DFT results

At the HSE06 level, As6 In8 P1 Sb1 (space group Pmm2) shows a computed widest gap near the Fermi level of 0.343 eV and a computed gap between filled and empty levels of 0.343 eV.

According to r2SCAN+D3(BJ), Te substituting for Br in CuH6N2Br (space group C2/c) (25% Te) has a computed widest gap near the Fermi level of 1.979 eV and a computed gap between filled and empty levels of 0.053 eV.

According to MN12-SX, O6 W1 Y2 (space group P4_2/mnm) has a computed widest gap near the Fermi level of 4.268 eV and a computed gap between filled and empty levels of 4.268 eV.

According to GW (G₀W₀@r2SCAN), S substituting for O (site 4 of 11) in Ca5Ge3O11 (space group P-1) (1 in 22) has a computed widest gap near the Fermi level of 5.827 eV and a computed gap between filled and empty levels of 5.827 eV.

According to r²SCAN, La_{Zr} in F1 Nb1 O4 Zr1 (space group P222_1) (substitution level 1/4) has a computed widest gap near the Fermi level of 3.551 eV and a computed gap between filled and empty levels of 0.000 eV.

According to PBEsol, Y3CuGeSe7 (space group P63) has a computed widest gap near the Fermi level of 1.087 eV and a computed gap between filled and empty levels of 1.087 eV.

At the HSEsol level, a neutral Se vacancy in WMo3S6Se2 (space group Imm2) (24-atom cell) shows a computed widest gap near the Fermi level of 0.897 eV and a computed gap between filled and empty levels of 0.897 eV.

At the DD-RSH-CAM level, Cd1 Se3 Zn2 (space group I-4m2) shows a computed widest gap near the Fermi level of 2.385 eV and a computed gap between filled and empty levels of 2.385 eV.

At the SCAN+rVV10 level, Li_{i}⁰ in Cl6 Cr1 Cs1 V1 (space group P312) (27-atom host supercell) shows a computed widest gap near the Fermi level of 0.982 eV and a computed gap between filled and empty levels of 0.000 eV.

According to r²SCAN, Ge1 I3 Tl1 (space group Pnma) has a computed widest gap near the Fermi level of 2.206 eV and a computed gap between filled and empty levels of 2.206 eV.

According to HSE06, Y substituting for Zn (site 2 of 3) in CdZn3O4 (space group Pm) (1 in 12) has a computed widest gap near the Fermi level of 1.837 eV and a computed gap between filled and empty levels of 0.000 eV. Experiment gives CdZn3O4 (alloy, P63mc) a band gap of 2.46 eV (film, near-band-edge luminescence).

At the SOGGA11-X level, a neutral O interstitial in H4CoO2Br2 (space group C2/m) (27-atom cell) (remark: doubtful) shows a computed widest gap near the Fermi level of 6.501 eV.

At the r²SCAN level, F3 K3 O3 W1 (space group R3) shows a computed widest gap near the Fermi level of 5.052 eV and a computed gap between filled and empty levels of 5.052 eV. Experimentally, F3 K3 O3 W1 (phase not stated) has a band gap of 4.3 eV (single crystal, inter-band transition energy).

According to HSE06, Mg_{Se} (site 1 of 2) in epsilon-InSe (space group P-6m2) (substitution level 1/16) has a computed widest gap near the Fermi level of 0.571 eV and a computed gap between filled and empty levels of 0.000 eV. In the lab, undoped InSe (P-6m2) shows a band gap of 1.31 eV (4 K, near-band-edge photoluminescence peak).

At the HSE06 level, V_{Sr}⁰ in Ce1 N2 Sr1 (space group R-3m) (28-atom host supercell) shows a computed widest gap near the Fermi level of 1.912 eV, a computed gap between filled and empty levels of 0.000 eV, a net spin moment of the cell of 2 μB and a largest spin moment on one atom of 0.211 μB.

At the GAM level, Ga_{Al} in Al2 As1 Sb1 (space group I-42d) (doped with 12.5% gallium) shows a computed widest gap near the Fermi level of 0.920 eV and a computed gap between filled and empty levels of 0.920 eV.

According to HSE06, P_{Se} in Pt1 Se6 Sn2 (space group P-31m) (substitution level 1/18) (remark: doubtful) has a computed widest gap near the Fermi level of 0.608 eV.

At the LC-ωPBE level, As1 Cu1 Ga2 Se2 (space group I-4m2) shows a computed widest gap near the Fermi level of 5.593 eV and a computed gap between filled and empty levels of 5.593 eV.

At the DD-RSH-CAM level, Hf4 S3 Se7 Sn1 (space group P3m1) shows a computed widest gap near the Fermi level of 1.074 eV and a computed gap between filled and empty levels of 1.074 eV.

At the HSE06 level, Tl_{Cs}⁰ in Cs1 F4 Mg1 Tl1 (space group I4mm) (35-atom host supercell) shows a computed widest gap near the Fermi level of 5.422 eV and a computed gap between filled and empty levels of 5.422 eV.

According to HSE06, Al1 Ga1 In2 P4 (space group Pc) has a computed widest gap near the Fermi level of 1.982 eV and a computed gap between filled and empty levels of 1.982 eV. Experiment gives Al0.25Ga0.25In0.5P (alloy, F-43m) a band gap of 2.25 eV (disordered alloy, at direct-indirect crossover composition).

According to DD-r2SCANH, Bi1 Hf2 Na1 O6 (space group R3) has a computed widest gap near the Fermi level of 5.398 eV and a computed gap between filled and empty levels of 5.398 eV.

According to HSE06, a neutral O vacancy (4-fold site) in NaSc2BiO6 (space group R3) (40-atom cell) has a computed widest gap near the Fermi level of 1.980 eV and a computed gap between filled and empty levels of 1.980 eV.

At the HSE06 level, Te_{i}⁰ in Cs1 La1 Te2 (space group P6_3/mmc) (32-atom host supercell) shows a computed widest gap near the Fermi level of 2.000 eV and a computed gap between filled and empty levels of 2.000 eV.

At the HISS level, Pb substituting for Sn in Cd2Sn2PSb3 (space group C2) (1 in 8) shows a computed widest gap near the Fermi level of 0.380 eV and a computed gap between filled and empty levels of 0.380 eV.

According to r²SCAN, a neutral Ga vacancy in Mg2AuGaSe4 (space group I-42m) (32-atom cell) (remark: doubtful) has a computed widest gap near the Fermi level of 1.501 eV.

At the r2SCANh level, Te_{Se}⁰ (site 2 of 2) in Se5 Te1 Zn6 (space group P31m) (36-atom host supercell) shows a computed widest gap near the Fermi level of 2.306 eV and a computed gap between filled and empty levels of 2.306 eV.

According to HSE06, V_{K}⁰ (9-fold site) in As1 K1 (space group P2_12_12_1) (32-atom host supercell) has a computed widest gap near the Fermi level of 1.254 eV and a computed gap between filled and empty levels of 0.000 eV.

At the HSE06 level, Cd3 S1 Te3 Zn1 (space group Amm2) shows a computed widest gap near the Fermi level of 0.835 eV and a computed gap between filled and empty levels of 0.835 eV.

At the r2SCAN+rVV10 level, Pb_{Zn} in Cu2 Se4 Si1 Zn1 (space group Pmn2_1) (substitution level 1/4) shows a computed widest gap near the Fermi level of 1.042 eV and a computed gap between filled and empty levels of 1.042 eV. In the lab, undoped Cu2 Se4 Si1 Zn1 (orthorhombic, wurtzite-derived, Pmn21) shows a band gap of 2.2 eV.

At the PBEsol0 level, cubic BaZrO3 (space group Pm-3m) shows a computed widest gap near the Fermi level of 5.446 eV and a computed gap between filled and empty levels of 5.446 eV. Experiment gives it a band gap of 5.0 eV (perovskite, powder, optical spectroscopy).

At the HSE06 level, Zn substituting for Al (site 1 of 2) in GaAl3As4 (space group I-42m) (1 in 15) shows a computed widest gap near the Fermi level of 2.036 eV and a computed gap between filled and empty levels of 0.000 eV. Measurements on undoped Ga0.25Al0.75As (alloy, F-43m) find a band gap of 2.0 eV (300 K, indirect, Schottky barrier photoresponse).